How well do first-principles methods describe AgCr2Te4 (Fd-3m)?

Volume. Calculations give 27.17 Å³/atom with PET-OMat-S (machine-learned potential), 27.16 Å³/atom with PBE, 26.61 Å³/atom with r2SCAN+rVV10, 25.61 Å³/atom with PBEsol and 27.1 Å³/atom with r2SCAN. Experiment gives 26.25 Å³/atom (diffraction).

Lattice constant a. Calculations give 11.28 Å with PBEsol. Experiment gives 11.371 Å (diffraction).